Simulation summary

Compound & Space group & experimental value & Theory & Remark & Result \\
\hline
BiLi2IO5 & P1, no. 1 & - & DFT-r2SCAN & - & heat of formation -1.27 eV/atom \\
CsN3O6 & P1, no. 1 & - & DFT-r2SCAN & - & V/N 17.4 Å³/atom \\
TiGeO4 & Cmmm & - & r2SCAN+U & - & incompressibility 241 GPa \\
wurtzite LiF(21-30) & - & LiF (Fm-3m): surface energy = 0.34 J/m² (experimental) & DFT-r2SCAN & - & E_surf 0.60 J m-2 \\
Th2HfZr3Se6S6 & Pm & - & r2SCAN+rVV10 & - & V/N 26.4 Å³/atom \\
Heusler AlAu2Sc & - & - & DFT-r2SCAN & with spin-orbit coupling & ΔE vs. competing phases 41 meV atom⁻¹ \\
AgMoBaP3 & Pm, no. 6 & - & DFT-r2SCAN & - & magnetic moment 0.00 μ_B/atom \\
Pt35Pd4Mg & I4/m, no. 87 & - & DFT-r2SCAN & - & modulus of rigidity 64 GPa; modulus of elasticity in tension 178 GPa \\
Cu5SeS4 & C2/m & - & r2SCAN+rVV10 & - & heat of formation -0.27 eV/atom \\
W7Se10S12 & P1, no. 1 & - & r2SCAN+rVV10 & - & magnetic moment 0.00 μ_B/atom \\
HfGeF8 & Pmma, no. 51 & - & PET-MAD, harmonic, on a structure that the potential relaxed and DFT didn't & - & MLIP-predicted lowest ω_opt(Γ) (< 0 if imaginary) 35 1/cm; ML-potential frequency of the top Gamma-point phonon excluding the LO shift 796 1/cm; minimum phonon frequency over cell-doubling q-points with a machine-learned interatomic potential (negative values denote imaginary frequencies) -46 1/cm; imaginary soft-mode frequency from an ML potential (most negative value, 0 if none) -46 1/cm; highest phonon wavenumber calculated with a machine-learning force field 809 1/cm \\
NbSbO4 & Pna21, no. 33 & band gap = 3.1 eV (powder, diffuse reflectance) & G0W0 with the Bethe-Salpeter equation (from r2SCAN) & estimated for the indirect exciton, with the direct one at 3.96 eV & calculated optical gap E_opt from G_0W_0 plus the Bethe-Salpeter equation 3.76 eV \\
FeIr3 & Pm-3m & - & DFT-r2SCAN & - & modulus of rigidity 162 GPa; modulus of elasticity in tension 414 GPa \\
spinel Fe2MnO4 & Fd-3m, no. 227 & - & r2SCAN+U+rVV10 & - & calculated smallest direct gap 0.99 eV \\
GaHg5P2O & P-1, no. 2 & - & r2SCAN+rVV10 & - & heat of formation -0.40 eV/atom \\
Ti3YN5 & Pbam, no. 55 & - & DFT-r2SCAN & - & calculated bandgap energy 0.39 eV \\
V3Fe5Zn2 & I4/mmm & - & DFT-r2SCAN & - & maximum local magnetic moment 2.57 μB; magnetization 0.00 T; absolute DOS spin polarization at E_F 0.00 % \\
Ca3Sr2O5 & Immm, no. 71 & - & DFT-r2SCAN & - & magnetic moment 0.00 μ_B/atom \\
Au7Fe2Nb & C2/m, no. 12 & - & DFT-r2SCAN & - & magnetic moment 0.00 μ_B/atom \\
TiMg3O5 & R-3m, no. 166 & - & r2SCAN+rVV10 & - & mass per unit volume 3.63 g/cc; ΔE vs. competing phases 11 meV atom⁻¹; cohesive energy per atom 5.90 eV/atom \\
AlGaCo & Cmcm, no. 63 & - & PET-MAD, harmonic, on a structure that the potential relaxed and DFT didn't & - & MLIP-predicted lowest ω_opt(Γ) (< 0 if imaginary) 30 1/cm; ML-potential frequency of the top Gamma-point phonon excluding the LO shift 412 1/cm; minimum phonon frequency over cell-doubling q-points with a machine-learned interatomic potential (negative values denote imaginary frequencies) 18 1/cm; imaginary soft-mode frequency from an ML potential (most negative value, 0 if none) 0 1/cm; highest phonon wavenumber calculated with a machine-learning force field 448 1/cm; average phonon frequency from a machine-learning interatomic potential 237 1/cm \\
Ba3Zn2O5 & Ccce & - & DFT-r2SCAN & - & mass per unit volume 5.94 g/cc; ΔE vs. competing phases 26 meV atom⁻¹; cohesive energy per atom 4.68 eV/atom \\
Li2Mn4GeSbN2 & P4/mmm & - & DFT-r2SCAN & - & heat of formation -0.50 eV/atom \\
CoMnO2(BO3) & P21/c & - & r2SCAN+U & - & maximum local magnetic moment 2.51 μB; magnetization 0.00 T; energy of the lowest non-ferromagnetic order relative to the ferromagnetic state -22 meV per magnetic atom \\
Sc2YGe & Cmcm, no. 63 & - & DFT-r2SCAN & the magnetic order is undecided & magnetic moment 0.20 μ_B/atom \\
AlAu6Cu2 & P42/mnm, no. 136 & - & DFT-r2SCAN & - & heat of formation -0.15 eV/atom \\
Al4As2Se3 & I41/amd & - & r2SCAN+rVV10 & - & V/N 24.1 Å³/atom \\
VHfAlO6 & P312, no. 149 & - & DFT-r2SCAN & - & mass per unit volume 6.43 g/cc; ΔE vs. competing phases 244 meV atom⁻¹; cohesive energy per atom 6.45 eV/atom \\
CaI2 & P42/mnm, no. 136 & - & DFT-r2SCAN & - & magnetic moment 0.00 μ_B/atom \\
Os3Ba4O12 & R-3m, no. 166 & - & DFT-r2SCAN & the magnetic order is undecided & maximum local magnetic moment 1.10 μB; magnetization 0.00 T; absolute DOS spin polarization at E_F 0.00 % \\
Ag2Se & P4/nmm, no. 129 & - & DFT-HSE06 & - & magnetic moment 0.00 μ_B/atom \\
CrTi3Se6S2 & P-3m1 & - & r2SCAN+rVV10 & the magnetic order is undecided & magnetic moment 0.19 μ_B/atom \\